Computed values

According to DFT (r2SCAN), the Ti_In defect in InScN₂ [P3m1] (25% Ti-doped) has a theoretical widest band gap in the vicinity of the Fermi level of 1.400 eV and a theoretical energy gap between occupied and unoccupied states of 0.000 eV. Experiment gives Sb2Se3 (Pnma) an electron affinity of 4.15 eV. At the PBE+D3(BJ) level, a two-dimensional structure of rhombohedral Sb₂Se₃ (1-layer slab) shows a conduction band minimum below the vacuum level of 4.78 eV. In the lab, Si3N4 (P63/m) shows a volume of 10.39 Å³/atom (150 K, diffraction). According to non-SCC DFTB (tight binding), β-Si₃N₄ has a V/N of 10.5 Å^3/atom. According to SevenNet-l3i5+D3(BJ) (machine-learned potential), the (11-20) surface of hexagonal-diamond Ge [P63/mmc] (8.0 Å film, hydrogen-capped) has a surface energy γ relative to the bulk crystal and gas-phase H₂ of 0.592 J/m2. According to DFT-PBE, a (100)-cut slab of VO₂ (about 9 Å thick, with selenium in place of the outermost oxygen) has a mean density of states in a window of roughly ±0.2 eV centred on EF of 0.461 states/eV per atom, a spin polarization around the Fermi energy of 71.69 % and a maximum site-projected spin moment of 1.143 μB. In experiments on SiO2 (phase not stated), the mean surface energy is 0.287 J/m². According to DFT (r2SCAN), the (110) surface plane of stishovite (SiO₂) [P4₂/mnm] (film 15.0 angstroms in thickness) (remark: doubtful: it includes the strain energy of another functional's geometry) has a γ_surf of 1.45 J/m2. At the DFT-PBE level, a (100)-cut slab of TiZrO₄ (about 10 Å thick, with selenium in place of the outermost oxygen) shows a conduction band minimum below the vacuum level of 4.87 eV. According to DFT-PBE, the (010) surface plane of MoIrO₅ [Amm2] (film 7.9 angstroms in thickness) has a γ_surf of 0.54 J/m2. According to DFT-PBEsol, TiSi₃O₈ [Immm] has a mean Si–neighbor distance (6 nearest neighbors) of 1.804 Å. Experimentally, bulk GeO2 (hexagonal, quartz type, P3121) has a band gap of 6.6 eV. At the DFT-PBE level, the (0001) surface plane of alpha-quartz GeO₂ [P3₂21] (film 7.7 angstroms in thickness) shows a theoretical band gap of 2.61 eV. According to WC, the (010) surface plane of Ga₃AsN₂ [Cmc2₁] (film 8.9 angstroms in thickness) has a conduction band minimum below the vacuum level of 4.03 eV. According to DFT-PBE, a two-dimensional structure of SiSSe has a unit-cell edge length a of 3.405 Å and a thickness d from the bottommost to the topmost atom of 2.759 Å. According to DFT-PBE, GeSiO₄ [C2] has a unit-cell edge length a of 9.014 Å, a b of 5.038 Å, a unit-cell edge length c of 9.037 Å, a crystallographic density Dx of 2.879 g/cm3, a mean nearest-neighbor separation of 1.662 Å and a conventional unit-cell parameter β of 112.2 degrees. At the rev-vdW-DF2 level, GeTiO₃ [R3̄] shows a unit-cell edge length a of 5.012 Å, a unit-cell edge length c of 19.44 Å, a crystallographic density Dx of 3.970 g/cm3, a mean nearest-neighbor separation of 1.956 Å and a mean interlayer spacing ⟨d⟩ of 6.479 Å. At the DFT-PBE level, Pb4SnSeS4 [Imm2] (remark: doubtful: the gap is so narrow that the bands may be inverted) shows a hole conductivity effective mass (directional harmonic mean) of 0.109 m_0. According to DFT-PBEsol, NiPdSi₂ [Pmn2₁] (remark: without LO-TO splitting) has an ω_max(Γ) of 435 cm⁻¹.